Simulation summary

BiNbO4 (space group Cmc21) by WC → conduction-band effective mass 0.68 m₀
Co3Ni (space group P4/mmm) by r²SCAN → volume per atom 11 Å3/atom
orthorhombic ZrTiPt2Si4 (space group Amm2), 1 + 1 superlattice by r²SCAN → average distance from Ti to its 10 nearest neighbors 2.892 Å
Zr2ZnN (space group Cmcm) by r2SCAN+SOC (remark: doubtful: it includes the strain energy of another functional's geometry) → enthalpy of formation -1.2 eV/atom
RbKCu2C4 (space group Pmmm), 2 + 2 superlattice by r²SCAN → strong-absorption edge at α = 10 × 10⁴ cm⁻¹ 2.400 eV, reflectance at 589 nm 18.20 %, n at 589 nm 2.487, imaginary part of the refractive index at 589 nm 0.056, n at 193 nm 1.503, imaginary part of the refractive index at 193 nm 0.450
monoclinic Ge2BiAsSe2 (space group Cm), 1 + 1 superlattice by rev-vdW-DF2 → calculated band gap 0.0 eV
Nb5Ag (space group Cmmm) by GGA-PBEsol → calculated band gap 0.0 eV
NbS2H, freestanding sheet by TASK → E_vac − E_VBM 7.0 eV
monoclinic Ba2ZnHgO4 (space group P21/m), 2 + 2 superlattice by RS-DDH → calculated band gap 4.8 eV
tetragonal CoNi (space group P4/mmm), 3 + 3 superlattice by LDA → D(E) averaged from about 0.4 eV below to about 0.4 eV above EF 1.332 states/eV per atom, spin polarisation in the vicinity of the Fermi level -44.38 %, highest spin moment of any atom 1.556 Bohr magnetons [experiment: CoNi (alloy, Fm-3m): ordered moment 1.8 μB (for Co, neutron diffuse scattering)]
orthorhombic MoWCo8Pt2 (space group Pmn21), 2 + 2 superlattice by PET-OMat-S (machine-learned potential) → volume per atom 12 Å3/atom
cubic silicon ditelluride (space group Pa-3) by GGA-PBEsol → D(E) averaged from about 0.4 eV below to about 0.4 eV above EF 0.558 states/eV per atom